Simulation summary

Task: estimate the PBE result for calcium magnesium nitride in P-3m1, #164.
Answer: volume per atom 13 A^3/atom

Q: What does r2SCAN give for Ag3F13Rb3 in C2/m, #12?
A: The volume per atom is 18 A^3/atom.

Q: What does r2SCAN give for Cu3La2O8Y in P4/mmm, #123?
A: The volume per atom is 12 A^3/atom.

Task: estimate the r2SCAN+rVV10 result for BaKSb in P63/mmc, #194.
Answer: volume per atom 38 A^3/atom

Q: What does r2SCAN+U give for Cr2Li3O5 in P1, #1?
A: The volume per atom is 9 A^3/atom.

Q: What does PBE give for caesium auride in P63/mmc, #194?
A: The volume per atom is 63 A^3/atom.
Experimentally, CsAu (Pm-3m) has a volume of 38.71 Å³/atom (diffraction).

Task: estimate the r2SCAN+rVV10 result for MnRbSe2 in I-4m2, #119.
Answer: volume per atom 28 A^3/atom

Q: What does optB86b-vdW give for Cs2PtTe2 in Cmcm, #63?
A: The volume per atom is 38 A^3/atom.

Task: estimate the r2SCAN+rVV10 result for B2 MnV.
Answer: volume per atom 13 A^3/atom
When it is measured, the volume is 12.19 Å³/atom (diffraction).

Q: What does PBE give for BNbNi in Pnma, #62?
A: The volume per atom is 11 A^3/atom.
Experiment gives BNbNi (Cmcm) a volume of 11.41 Å³/atom (diffraction).

Task: estimate the r2SCAN result for Ga2Nb in Cmcm, #63.
Answer: volume per atom 16 A^3/atom

Q: What does r2SCAN give for GaH3Rb2 in R3m, #160?
A: The volume per atom is 25 A^3/atom.

Task: estimate the r2SCAN result for CsNb3O6 in P-62m.
Answer: volume per atom 17 A^3/atom

Q: What does r2SCAN+U+rVV10 give for goethite (FeO(OH)) in Pnma?
A: The volume per atom is 9 A^3/atom.
Experiment gives FeO(OH) (Pnma) a volume of 8.55 Å³/atom (298 K, diffraction).

Q: What does PBE give for B2Co3Re in P6/mmm, #191?
A: The volume per atom is 10 A^3/atom.

Q: What does PBE give for Sm2Zn7 in Cmcm, #63?
A: The volume per atom is 18 A^3/atom.

Q: What does r2SCAN+rVV10 give for tin tetrafluoride in P4/mbm, #127?
A: The volume per atom is 21 A^3/atom.
Experimentally, SnF4 (I4/mmm) has a volume of 13.01 Å³/atom (diffraction).

Q: What does r2SCAN+U give for La2NiO6Ru in R-3, #148?
A: The volume per atom is 12 A^3/atom.
Measurements on La2NiO6Ru (P21/c) find a volume of 12.25 Å³/atom (diffraction).

Task: estimate the PBEsol result for B4C5Ta6Zr in R-3m, #166.
Answer: volume per atom 10 A^3/atom

Task: estimate the PBE result for CaNa2O4Pb in P2/c, #13.
Answer: volume per atom 14 A^3/atom

Q: What does r2SCAN+rVV10 give for BiCu2I5 in I4/m, #87?
A: The volume per atom is 34 A^3/atom.

Task: estimate the r2SCAN+rVV10 result for ordered AuI0.75Br0.25 in Cm, #8.
Answer: volume per atom 33 A^3/atom

Q: What does r2SCAN give for Be2Ga2O5 in C2/c, #15?
A: The volume per atom is 9 A^3/atom.

Task: estimate the r2SCAN result for ErF5Zn in Immm, #71.
Answer: volume per atom 11 A^3/atom

Q: What does PBE give for HfTaVO6 in P312?
A: The volume per atom is 12 A^3/atom.

Q: What does LDA give for HfSSe in P3m1, #156?
A: The volume per atom is 22 A^3/atom.

Q: What does PBE give for CeRh6Sb in Fm-3m, #225?
A: The volume per atom is 16 A^3/atom.

Q: What does PBE give for Cs2NaEuBr6 in Fm-3m?
A: The volume per atom is 39 A^3/atom.

Task: estimate the PBE result for terbium metaborate in R3, #146.
Answer: volume per atom 8 A^3/atom
In experiments on TbB3O6 (C2/c), the volume is 9.72 Å³/atom (293 K, diffraction).

Q: What does r2SCAN give for B3Re4V3 in P63mc, #186?
A: The volume per atom is 11 A^3/atom.

Q: What does r2SCAN give for Rh3S12Sc5 in P-1, #2?
A: The volume per atom is 20 A^3/atom.

Q: What does PBE give for MgNi4Sc in R-3m, #166?
A: The volume per atom is 14 A^3/atom.